Computed values

With DFT-HSE06, we obtain for In2CoSc3 [P4/mmm, #123] ((110) in-plane biaxial strain of -1.2%) a calculated electronic band gap of 0.0 eV.

Calculations on Ga2Al3As3Sb2 [Imm2] (+3% biaxial strain in the (001) plane, other dimensions held) with DFT-r2SCAN yield a calculated electronic band gap of 0.9 eV.

With B3PW91, we obtain for AuS [C2/m, #12] (-2.25% (100) biaxial strain, out-of-plane dimension fixed) a calculated electronic band gap of 1.8 eV.

Calculations on AlAgTe2 [R-3m, #166] with HSE12s yield a calculated electronic band gap of 0.0 eV. In the lab, AlAgTe2 (I-42d) shows a band gap of 2.27 eV (300 K, room-temperature measurement quoted from Tell et al.).

With RS-DDH, we obtain for Al5Ga2As5Sb2 [R3m, #160] a calculated electronic band gap of 0.9 eV.

Calculations on Hf6ZrTiPd4 [I4mm] with DFT-r2SCAN yield a calculated electronic band gap of 0.0 eV.

Calculations on CsRbTe2 [Pmc21] (-2% biaxial strain in the (001) plane) with DD-r²SCANH yield a calculated electronic band gap of 2.2 eV.

With DD-r²SCANH, we obtain for Sn2TiBa3O9 [P-3m1, #164] a calculated electronic band gap of 5.2 eV.

With DFT-HSE06, we obtain for Ag4LiF5 [I4/m, #87] a calculated electronic band gap of 1.6 eV.

With DFT-r2SCAN, we obtain for Ba3MgAg2 [P4/mmm] a calculated electronic band gap of 0.0 eV.

With RS-DDH, we obtain for Ti2Ca3O7 [I4/mmm, #139] (fixed Sr3Ti2O7 cell) a calculated electronic band gap of 3.7 eV. Experimentally, unstrained Ti2Ca3O7 (Cmc21) has a band gap of 3.94 eV (single crystal, 300 K, optical absorption).

Calculations on θ-Al2O3 [C2/m, #12] (-1.5% strain along [010], no Poisson relaxation) with DFT-r2SCAN yield a calculated electronic band gap of 5.7 eV. In the lab, unstrained Al2O3 (θ, C2/m) shows a band gap of 7.4 eV.

Calculations on CSi3 [P-3m1, #164] with SCAN yield a calculated electronic band gap of 0.0 eV.

Calculations on SnCuNb4 [I422, #97] (fixed Nb4CuGa cell) with DFT-r2SCAN yield a calculated electronic band gap of 0.0 eV.

Calculations on Au2Nb2Sr [I4/mmm, #139] with HISS yield a calculated electronic band gap of 0.0 eV.

With DFT (LDA), we obtain for Zr5TaC2N4 [P-6m2] a calculated electronic band gap of 0.0 eV.